Computed values

GFN1-xTB (tight binding) predicts that bct Si in I4/mmm has a shear modulus (Hill average) of 34.80 GPa, a Young's modulus (Hill average) of 90.84 GPa, an elastic constant C11 of 120.8 GPa, an elastic constant C12 of 52.87 GPa, an elastic constant C13 of 49.51 GPa and an elastic constant C33 of 157.1 GPa. In the lab, Si (Fd-3m) shows a shear modulus of 68.1 GPa (treated as isotropic solid) and a Young's modulus of 162 GPa. MACE-MPA-0+D3(BJ) (machine-learned potential) gives ordered Hf0.25Zr0.25Ti0.5O2 in Pmm2 (uniaxial [001] strain of +1.2%) a lowest optical phonon at the zone centre (negative if imaginary) of -127.2 cm⁻¹. PBEsol+D3 predicts that BaB2S4 in Cc has a volume of 20.1 Å³ per atom. Measurements on BaB2S4 (Cc) find a volume of 20.99 Å³/atom (diffraction). rev-vdW-DF2 predicts that Ag2PbSbI in P3m1 (remark: without LO-TO splitting) has a top optical phonon of 157 cm⁻¹. PBEsol gives Pb2SnTiO6 in P4/mmm (at 6 gigapascals) a change in volume of -3.134 %. LDA predicts that Ga3NSb2 in P3m1 has a calculated band gap of 0.00 eV. PBE gives ordered IrPdGe0.25Si1.75 in Pm (+3% shear, axes [010] and [001]) a density of states within about 0.4 eV of the Fermi level of 0.260 states/eV per atom, an energy relative to the unstrained cell of 3.328 meV/atom and a shear stress of 2.363 GPa. PBE+D3(BJ) gives Bi2Pd in I4/mmm a bulk modulus of 71 GPa. r2SCAN+rVV10 predicts that ordered Al0.5In0.5 in Fd-3m (remark: doubtful: it includes the strain energy of another functional's geometry) has an energy of formation of 0.23 eV per atom. PBEsol predicts that aluminium tantalate (AlTaO4) in Cmmm has a volume of 10.4 Å³ per atom. Measurements on AlTaO4 (C2/m) find a volume of 11.73 Å³/atom (diffraction). PET-OMat-S (machine-learned potential) gives MnFeC2O6 in R-3 (under biaxial strain of +1.5% in the (0001) plane) an energy relative to the unstrained cell of 3.133 meV/atom and a mean in-plane stress, positive in tension of 3.122 GPa. r2SCAN gives MnCr2O4 in F-43m a net moment of 0.86 μB per atom. When MnCr2O4 (spinel, Fd-3m) is measured, the saturation moment per atom is 0.171 μB (net moment below Curie temperature, conical spiral structure). PBE+D3(BJ) gives ordered In0.8Al0.2P0.8As0.2 in Imm2 a hole mass (harmonic mean over directions) of 0.150 m_e. PET-OMat-S (machine-learned potential) gives NbMoRuCo in Pmmm a volume of 14.5 Å³ per atom. PBE predicts that ordered MgS0.5Se0.25Te0.25 in P3m1 has an energy of formation of -1.21 eV per atom. CHGNet 0.3.0 (machine-learned potential) gives W2O3S3 in Cmmm a shear modulus (Hill average) of 31.43 GPa, a Young's modulus (Hill average) of 85.62 GPa, a Poisson's ratio (Hill average) of 0.362, a longitudinal speed of sound in a polycrystal of 5.245 km/s, a transverse speed of sound in a polycrystal of 2.439 km/s and an elastic Debye temperature of 300.8 K. PBE predicts that Hf2ZrO6 in P-3m1 has a hole mass (harmonic mean over directions) of 0.715 m_e. PBE gives HfSiC2 in P3m1 a mean electron mass of 0.74 electron masses. LDA predicts that ordered MgPbSe1.5Te0.5 in P3m1 has a mean electron mass of 0.65 electron masses. PBE predicts that scandium mononitride (ScN) in Fm-3m (at the lattice parameters of InN) has a mean distance to the nearest neighbour of 2.350 Å and a mean distance from the Sc site to its 6 nearest neighbours of 2.350 Å. PBE predicts that ZrNb2N3 in I4/mmm (at the lattice parameters of TiNb2N3) has a density of states within about 0.2 eV of the Fermi level of 0.401 states/eV per atom. LDA (VWN) predicts that MnPtAgPb in F-43m has a density of states within about 0.4 eV of the Fermi level of 0.445 states/eV per atom, a spin polarisation near the Fermi level of -17.87 % and a largest spin moment on one atom of 3.887 μB. PBE predicts that AuAgSn2 in P-3m1 has a density of states within about 0.2 eV of the Fermi level of 0.387 states/eV per atom and a mean Fermi velocity of 9.990 10⁵ m/s. WC gives HfZrO4 in Pmmn (+2% uniaxial strain along [010]) a calculated smallest direct gap of 4.062 eV. PBE predicts that TiO2 in P3121 (-0.75% uniaxial strain along [0001]) has a calculated smallest direct gap of 3.456 eV. Experimentally, unstrained TiO2 (anatase, I41/amd) has a smallest direct gap of 3.98 eV (experiment quoted from earlier work). PBEsol gives ordered W0.4Mo0.6 in R-3m (at 10 gigapascals) a volume of 15.3 Å³ per atom. WC gives In3Al3P5As in Pmm2 a calculated band gap of 1.27 eV. PBE predicts that rock-salt SrTe in Fm-3m (remark: without LO-TO splitting) has a top optical phonon of 111 cm⁻¹. HSE06 gives Ce3ZrO8 in P4/mmm a calculated band gap of 3.53 eV. PBE gives TiIrSi2 in P2_1/m (under uniaxial strain of +2.25% in the [001] direction, other dimensions fixed) a density of states within about 0.2 eV of the Fermi level of 0.580 states/eV per atom. PBE gives RuFe6 in C2/m a net moment of 2.06 μB per atom. EAM (force field) predicts that AgCuAl3 in R3m has a volume of 15.8 Å³ per atom.